Calculated properties

We ran PET-OMat-S+D3(BJ) (machine-learned potential) on PbSi4C7 (No. 174) and found that its atomic volume is 13 Å³ per atom.

We ran PET-OMAD-S (machine-learned potential) on WMo2N3 (Cmc21) (+1.5% biaxial strain in the (001) plane) and found that its atomic volume is 10 Å³ per atom.

We ran DFT (r2SCAN) on Hf3Nb4C3N4 (No. 8) (uniaxially strained by -0.5% along [010]) and found that its atomic volume is 11 Å³ per atom.

When tricobalt tellurate (Co3TeO6) (No. 146) is calculated with DFT (PBEsol) (remark: not the ground state), the atomic volume is 10 Å³ per atom. In experiments on Co3TeO6 (C2/c), the volume is 11.28 Å³/atom (292 K, diffraction).

When ordered PbHf0.5Ti0.5O3 (No. 44) is calculated with DFT (PBE), the atomic volume is 14 Å³ per atom.

We ran RPBE on cubic Rb3Bi (Fm-3m) (+1.6% uniaxial strain along [110]) and found that its atomic volume is 51 Å³ per atom.

We ran rev-vdW-DF2 on ReMoS2Se2 (No. 160) and found that its atomic volume is 19 Å³ per atom.

When dicobalt carbide (Co2C) (No. 58) (+2.4% equibiaxial strain in (001)) is calculated with PET-OMAD-S (machine-learned potential), the atomic volume is 9 Å³ per atom. When unstrained Co2C (Pnnm) is measured, the volume is 9.38 Å³/atom (diffraction).